Simulation summary

MgSiO3 post-perovskite in Cmcm was studied in rigid-ion Morse (force field), where its volume per atom equals 8.7 Å^3/atom. As measured, MgSiO3 (Pbca) has a volume of 10.42 Å³/atom (diffraction).
Within PBEsol, AgPt2Si in C2/m is found to have a volume per atom of 15.2 Å^3/atom.
Within r²SCAN+D3(BJ), Nb2Mo3 in R-3m (at 2 GPa) is found to have a volume per atom of 16.1 Å^3/atom.
Within HSE06, Mg4GeSe4S in Cm is found to have a volume per atom of 20.3 Å^3/atom.
CaLaRhNi in Amm2 was studied in PET-OMat-S (machine-learned potential), where its volume per atom equals 22.9 Å^3/atom.
zircon-type yttrium orthovanadate was studied in PET-OMat-S (machine-learned potential), where its volume per atom equals 13.8 Å^3/atom. As measured, YVO4 (I41/amd) has a volume of 13.28 Å³/atom (diffraction).
MoAl in P4/mmm was studied in SevenNet-0 (machine-learned potential), where its volume per atom equals 15.4 Å^3/atom.
Within HISS, In4GaPAs4 in Imm2 is found to have a volume per atom of 26.2 Å^3/atom.
NaCl-type strontium oxide was studied in AFQMC, where its volume per atom equals 17.1 Å^3/atom. As measured, it has a volume of 14.99 Å³/atom (diffraction).
Within BEEF-vdW, ZrMoSe3Te in P3m1 is found to have a volume per atom of 25.6 Å^3/atom.
Within r²SCAN, ScIn2N3 in Imm2 is found to have a volume per atom of 15.3 Å^3/atom.
ZrCu2Ga in Fm-3m (-2.25% uniaxial strain along [111]) was studied in PBEsol, where its volume per atom equals 14.4 Å^3/atom.
Within HISS, NiAl2 in Fm-3m is found to have a volume per atom of 14.8 Å^3/atom.
Li4Ge4As3P in R3m was studied in HSE06, where its volume per atom equals 19.9 Å^3/atom.
Sr2CoIrIn4 in Amm2 was studied in HSEsol, where its volume per atom equals 22.9 Å^3/atom.
Within r²SCAN, InZn2 in C2/m is found to have a volume per atom of 18.2 Å^3/atom.